{"compound": "La3MnGa3Ge2", "space_group": "P-62m", "system": "(10-10) slab, 12.4 Å film", "method": "HSE06", "remark": "not the ground state", "computed energy gap [eV]": 0.00}
{"compound": "CrFeSb4", "space_group": "P2/m", "system": "(110) surface, 5.5 Å film", "method": "PBEsol+DMFT", "computed energy gap [eV]": 0.00}
{"compound": "Mg5Rh4Pd", "space_group": "P4/mmm", "method": "MS1", "computed energy gap [eV]": 0.00}
{"compound": "Pb4SnSe4Te", "space_group": "Cm", "system": "(010) slab, 8.7 Å film", "method": "HSE12s", "computed energy gap [eV]": 1.34, "experimental value": "bulk Pb4SnSe4Te (alloy, Fm-3m): band gap = 0.14 eV (300 K, handbook value)"}
{"compound": "ZnSnSbBi", "system": "thin (11-20)-oriented layer, about 9 Å thick (on the ordered crystal's own axes)", "method": "PBEsol", "computed energy gap [eV]": 0.00}
{"compound": "Ni10Al2Se3S", "space_group": "Amm2", "method": "rev-vdW-DF2", "computed energy gap [eV]": 0.00}
{"compound": "Mg3VRh4", "space_group": "P4/mmm", "method": "HISS", "computed energy gap [eV]": 0.00}
{"compound": "NaLiTe", "space_group": "Pnma", "system": "(010) slab, 6.8 Å film", "method": "HSE06", "computed energy gap [eV]": 2.80}
{"compound": "Hf2O", "space_group": "Pnnm", "system": "(010) slab, 8.5 Å film", "method": "WC", "computed energy gap [eV]": 0.00}
{"compound": "FeCo4Pt", "space_group": "P6/mmm", "system": "(10-10) slab, 3.5 Å film", "method": "HSE06", "computed energy gap [eV]": 0.00}
{"compound": "Ta5Pd", "space_group": "Cmmm", "method": "r2SCAN", "computed energy gap [eV]": 0.00}
{"compound": "BeHgS2", "space_group": "Pna21", "method": "HSE06", "computed energy gap [eV]": 2.61}
{"compound": "Ru2Co2NiSi10", "system": "thin (110)-oriented layer, about 9 Å thick (on the ordered crystal's own axes)", "method": "PBEsol", "computed energy gap [eV]": 0.00}
{"compound": "AuSnInSe3", "space_group": "Cmcm", "system": "(010) slab, 13.9 Å film", "method": "PBEsol", "computed energy gap [eV]": 0.79}
{"compound": "RbAlSbH", "space_group": "R3m", "system": "(11-20) slab, 8.7 Å film", "method": "sX-LDA", "computed energy gap [eV]": 1.39}
{"compound": "CoNbGe2", "space_group": "P4/nmm", "system": "(100) slab, 12.9 Å film", "method": "HSE03", "computed energy gap [eV]": 0.00}
{"compound": "LaCoNiAs2", "space_group": "I-4m2", "method": "PBEsol+DMFT", "computed energy gap [eV]": 0.00}
{"compound": "CaIrSn3", "space_group": "I4mm", "system": "(100) slab, 9.5 Å film", "method": "LDA", "computed energy gap [eV]": 0.00}
{"compound": "MgSnP", "space_group": "R-3m", "system": "(10-11) surface, 7.6 Å film", "method": "PBEsol", "computed energy gap [eV]": 0.00}
{"compound": "B2PSb", "space_group": "R3m", "method": "HSE06", "computed energy gap [eV]": 0.96}
{"compound": "Nb5Ga3", "space_group": "I4/mcm", "system": "(101) slab, 6.8 Å film", "method": "r2SCAN", "computed energy gap [eV]": 0.00, "experimental value": "bulk Nb5Ga3 (tetragonal, I4/mcm): band gap = 0 eV (a metal, no gap)"}
{"compound": "LaFeIrSi2", "space_group": "I-4m2", "method": "HSE06", "computed energy gap [eV]": 0.00}
{"compound": "TiAgAl2", "space_group": "I-4m2", "system": "(100) surface, 5.8 Å film", "method": "WC", "computed energy gap [eV]": 0.00}
{"compound": "Cd3Zn2S5", "space_group": "C2", "system": "(100) surface, 8.9 Å film", "method": "PBEsol", "computed energy gap [eV]": 1.36}
{"compound": "Sc4In2O", "space_group": "I4/mmm", "method": "PBEsol", "computed energy gap [eV]": 0.00}
{"compound": "Ta3WB4", "space_group": "Cm", "method": "PBEsol", "computed energy gap [eV]": 0.00}
{"compound": "Ta2O3", "space_group": "R-3", "method": "HSE06", "computed energy gap [eV]": 1.01}
{"compound": "Ni2SeS3", "space_group": "P-3m1", "method": "PBEsol+DMFT", "computed energy gap [eV]": 0.00}
{"compound": "Cu2Ni3Sn2", "space_group": "Cm", "system": "(010) slab, 9.7 Å film", "method": "HSE06", "computed energy gap [eV]": 0.00}
{"compound": "Sc2InN3", "space_group": "I4/mmm", "method": "MS2", "computed energy gap [eV]": 0.80}
{"compound": "NbWMo2", "space_group": "Immm", "system": "(100) surface, 7.9 Å film", "method": "HISS", "computed energy gap [eV]": 0.00}
{"compound": "Bi7SbS12", "space_group": "Pm", "method": "TPSS", "computed energy gap [eV]": 1.48}